DFT results

A 2D sheet of C (+1% in-plane uniaxial strain perpendicular to the shortest lattice vector) was studied in rSCAN, where its lowest optical-branch frequency at the BZ center (negative for an imaginary mode) equals 897.8 1/cm. Within PBE, β-Sn (-2.4% strain applied along the [110] axis) is found to have a lowest optical-branch frequency at the BZ center (negative for an imaginary mode) of 44.57 1/cm. Within PBEsol, NbVO4 in I41md is found to have an average DOS within approximately ±0.4 eV of the Fermi level of 0.407 states/eV per atom, a spin polarization P close to the Fermi level of 75.53 % and a maximum site-projected spin moment of 1.285 μB. Within r2SCAN, CsMnI3 in P6_3/mmc, No. 194 (-1.2% biaxial strain parallel to (0001)) is found to have a calculated minimum direct band gap of 2.805 eV. Within HSE06@PBE, ordered Hf0.75Zr0.25O2 in Pmm2, No. 25 (pressurized to 4 GPa) is found to have a calculated band-gap energy of 6.37 eV. Within PBEsol, OsSe2 in Pnnm, No. 58 (at the lattice parameters of FeSe2) is found to have a ⟨d_NN⟩ of 2.343 angstrom and an average distance from the Os site to its 6 nearest neighbors of 2.357 angstrom. Within HSEsol, BaFe2TiO6 in R3, No. 146 (+1% strain applied along the [0001] axis) is found to have a magnetization M of 0.00 μ_B/atom. Pb11Bi in Pmm2, No. 25 (+1.6% strain applied along the [001] axis) was studied in LDA (remark: doubtful), where its average DOS within approximately ±0.4 eV of the Fermi level equals 0.472 states/eV per atom. Cu3Fe2VO6 in P-3m1, No. 164 was studied in PBE+U, where its magnetization M equals 0.00 μ_B/atom. Within LDA+U, WV2MoO10 in P-4 (+2% uniaxial strain along [100], other dimensions held) is found to have a maximum site-projected spin moment of 0.987 μB. NbW in Cmmm, No. 65 was studied in PBEsol, where its heat of formation equals -0.06 eV per atom. Within MACE-MPA-0 (machine-learned potential), ordered InP0.25As0.375Sb0.375 in P3m1, No. 156 is found to have a V/N of 31.2 Å^3/atom. ordered Ge0.125Si0.875C in P3m1, No. 156 was studied in PBEsol, where its m_e* equals 0.36 m0. A 2D sheet of NbO2 (-0.8% uniaxial strain along the shortest lattice vector) was studied in r2SCAN (remark: doubtful: the cells may differ in a second way, such as a distortion that only some of them made, so their differences needn't come from the stated change), where its average DOS within approximately ±0.2 eV of the Fermi level equals 0.466 states/eV per atom, its strain energy E_s equals -6.687 meV per atom and its uniaxial stress (tension positive) equals 0.098 N/m. Within PET-OMAD-S (machine-learned potential), TaNb2C3 in I4/mmm, No. 139 is found to have a lowest optical-branch frequency at the BZ center (negative for an imaginary mode) of 112.2 1/cm. NiCuZn2 in Pmmm, No. 47 (-2.4% biaxial strain parallel to (010)) was studied in PBE, where its distance from copper to the furthest atom in its first coordination sphere equals 2.652 angstrom and its strain perpendicular to the (010) plane equals 4.152 %. Within r2SCAN, NbTi3O8 in Pmm2, No. 25 is found to have a distance from oxygen to the furthest atom in its first coordination sphere of 2.036 angstrom. Within PBE, Pb4S2SeTe in I-4m2 is found to have a V/N of 30.1 Å^3/atom. Within PBE0@PBE, Pb2SnHfO6 in P4mm, No. 99 is found to have a calculated minimum direct band gap of 4.563 eV. Within SevenNet-l3i5 (machine-learned potential), NbWSSe3 in P3m1, No. 156 (remark: doubtful: it includes the strain energy of another functional's geometry) is found to have a heat of formation of -0.73 eV per atom. Within PET-OMAD-S (machine-learned potential), TaNbO5 in P2_1/m, No. 11 is found to have a V/N of 13.8 Å^3/atom. Within PBE, PdAuSn8 in C222 (+0.75% biaxial strain in the (001) plane) is found to have a lattice constant a of 6.626 angstrom, a b-axis length of 11.78 angstrom, a lattice constant c of 6.567 angstrom, a ρ_calc of 8.116 g/cm^3, a ⟨d_NN⟩ of 2.842 angstrom and a minimum first-shell coordination distance d_min of Au of 2.908 angstrom. Within PBE, GaAl2P3 in P3m1, No. 156 is found to have a harmonic mean of the directional hole effective masses of 0.281 m0. InScO3 in R32 (on the lattice of InGaO3) was studied in LDA, where its harmonic mean of the directional hole effective masses equals 1.382 m0. A sheet of ZrSSe (on the lattice of SnSSe) was studied in RPBE, where its VBM depth below vacuum equals 5.85 eV. Within PBE, La3Ni2Ge3 in Cmcm, No. 63 is found to have a maximum site-projected spin moment of 0.000 μB. Within LDA, ferroelectric LiNbO3 in R3c is found to have a lowest optical-branch frequency at the BZ center (negative for an imaginary mode) of 153.7 1/cm. Within PBE+U, SrCa2Mn2O6 in I4/mmm, No. 139 is found to have a lattice constant a of 3.809 angstrom and a lattice constant c of 20.02 angstrom. Within PBE0@PBE, alpha-Si3N4 ((0001) plane strained biaxially by +2.4%, remaining dimensions unchanged) is found to have a calculated band-gap energy of 6.51 eV. Experiment gives unstrained Si3N4 (P31c) an optical gap of 5.6 eV (powder, diffuse reflectance edge). Within PBEsol, MnRuPt4Al2 in R-3m (remark: doubtful) is found to have an average DOS within approximately ±0.2 eV of the Fermi level of 0.824 states/eV per atom, a spin polarization P close to the Fermi level of 14.61 % and a maximum site-projected spin moment of 3.571 μB. TlAl2 in P-3m1, No. 164 was studied in PBE, where its average DOS within approximately ±0.2 eV of the Fermi level equals 0.448 states/eV per atom and its mean Fermi velocity ⟨v_F⟩ equals 11.50 10⁵ m/s. Within HSE06@PBE, Ga4TeSe3 in P3m1 (+1.5% uniaxial strain along [1-100]) is found to have a calculated minimum direct band gap of 0.938 eV.